DFT results

* tetragonal RbK₂NbO₄ in I4̄2m: r2SCAN (remark: doubtful: it includes the strain energy of another functional's geometry) ΔE$_{f}$ -2.39 eV per atom
* Sc6RuSe2 in P-62m: MS-B86bl ΔE$_{f}$ -0.81 eV per atom
* hafnium zinc nitride Hf$_{3}$Zn$_{3}$N in Fd-3m: N12 (remark: doubtful: it includes the strain energy of another functional's geometry) ΔE$_{f}$ -0.70 eV per atom
* ordered Ti$_{2}$Ge$_{0.5}$Si$_{0.5}$ in P4/mcc: r2SCAN ΔE$_{f}$ -0.67 eV per atom
* Ag9Cu in C2/m: HSE06 (remark: doubtful: it includes the strain energy of another functional's geometry) ΔE$_{f}$ 0.03 eV per atom
* YSc3C2S2 in P3m1: BLYP (remark: doubtful: it includes the strain energy of another functional's geometry) ΔE$_{f}$ -1.52 eV per atom
* rubidium potassium sulfide RbKS in Pnma: LDA (remark: doubtful: it includes the strain energy of another functional's geometry) ΔE$_{f}$ -1.27 eV per atom
* Mg-In-Ga compound MgIn$_{2}$Ga$_{2}$ in P4/mbm: PET-MAD-S 1.6 (machine-learned potential) ΔE$_{f}$ 0.01 eV per atom
* Ta-Mn-Ru compound Ta$_{3}$MnRu$_{2}$ in P4/mmm: PBEsol ΔE$_{f}$ -0.29 eV per atom
* spinel titanium disulfide: PBEsol ΔE$_{f}$ -1.35 eV per atom; vs expt.: TiS2 (A (low-temperature solid), P-3m1): formation enthalpy = -407.1 kJ/mol (298 K)
* Au-Cu-In compound AuCu$_{2}$In$_{4}$ in C2/m: mBEEF (remark: doubtful: it includes the strain energy of another functional's geometry) ΔE$_{f}$ -0.16 eV per atom
* Ti-Pd-In compound TiPdIn in P-62m: PBEsol ΔE$_{f}$ -0.48 eV per atom
* epsilon-Al$_{8}$Fe$_{5}$: PBEsol ΔE$_{f}$ -0.28 eV per atom
* cesium potassium bromide CsK$_{2}$Br$_{3}$ in Immm: PET-OMat-S (machine-learned potential) ΔE$_{f}$ -1.87 eV per atom
* BaVF6 in R-3: PBEsol ΔE$_{f}$ -3.27 eV per atom
* ordered LaP$_{0.8}$Sb$_{0.2}$ in C2/m: PBEsol ΔE$_{f}$ -1.48 eV per atom
* Pd-Sn compound PdSn$_{4}$ in Ccce: PET-OMat-S (machine-learned potential) ΔE$_{f}$ -0.24 eV per atom; vs expt.: formation enthalpy = -135 kJ/mol
* copper silver bismuth oxide CuAgBiO$_{3}$ in Pc: PBEsol ΔE$_{f}$ -0.65 eV per atom
* Pt-Ni-Au compound Pt$_{4}$NiAu in P4/mmm: PBEsol ΔE$_{f}$ 0.00 eV per atom
* MgZnGeO4 in Cm: LAK (remark: doubtful: it includes the strain energy of another functional's geometry) ΔE$_{f}$ -2.04 eV per atom
* Cs4CdFeF8 in Cmmm: r2SCAN ΔE$_{f}$ -2.77 eV per atom
* monoclinic cobalt monogermanide: HSE06 (remark: doubtful: it includes the strain energy of another functional's geometry) ΔE$_{f}$ 0.05 eV per atom
* barium tin bismuth oxide Ba$_{2}$SnBiO$_{6}$ in Fm-3m: HSE06 (remark: doubtful: it includes the strain energy of another functional's geometry) ΔE$_{f}$ -2.02 eV per atom
* Ca-Ni-Cu-Sn compound Ca$_{2}$NiCuSn$_{4}$ in Amm2: PBEsol ΔE$_{f}$ -0.46 eV per atom